Calculations on MgY$_{2}$F$_{8}$ (C2/m) ([010] axis strained uniaxially by +1.5%) with r2SCAN+D3(BJ)-ATM (remark: without LO-TO splitting) yield a highest-frequency Γ mode without LO–TO splitting of 615 cm-1.
Calculations on NaAlSeS (C2) with r2SCAN meta-GGA yield an enthalpy of formation of -1.31 eV per atom.
With r2SCAN meta-GGA, we obtain for Sc$_{2}$RuIn (P4/mmm) a mean density of states in a window of roughly ±0.2 eV centred on E$_{F}$ of 0.313 states/eV per atom.
With MACE-MPA-0 (machine-learned potential), we obtain for Co2Pt2NiAl (P4mm) a second-order elastic constant C$_{44}$ of 124.3 GPa, a ν$_{VRH}$ of 0.306, a polycrystalline longitudinal sound velocity of 4.944 km/s, an aggregate shear-wave velocity V$_{S}$ of 2.613 km/s and an elastic Debye temperature θ$_{D}$ of 370.2 K.
Calculations on NbPt3 (Pm-3m) with PET-OMat-S (machine-learned potential) yield an incompressibility of 247 GPa.
When unstrained Cs2AgBiBr6 (cubic double perovskite, Fm-3m) is measured, the band gap is 1.87 eV (300 K, optical absorption). Calculations on Cs$_{2}$AgBiBr$_{6}$ (Fm$\bar{3}$m) (+1.5% equibiaxial strain in (001), other strain components zero) with HLE17 yield a computed E$_{gap}$ of 2.37 eV.
Calculations on ScTiFe$_{2}$Re$_{2}$ (Imm2) with MACE-MPA-0 (machine-learned potential) (remark: doubtful: the cell and its end members may not have kept one structure) yield a mixing energy relative to ScTiFe$_{4}$ and ScTiRe$_{4}$ in the F$\bar{4}$3m structure of 29.05 meV per atom.
Calculations on Ag$_{2}$CdGeTe$_{2}$Se$_{2}$ (C2) ((100) biaxial strain, ε = -1.5%) with PET-OMAD-S (machine-learned potential) yield an average volume per atom of 28.0 Å³ per atom.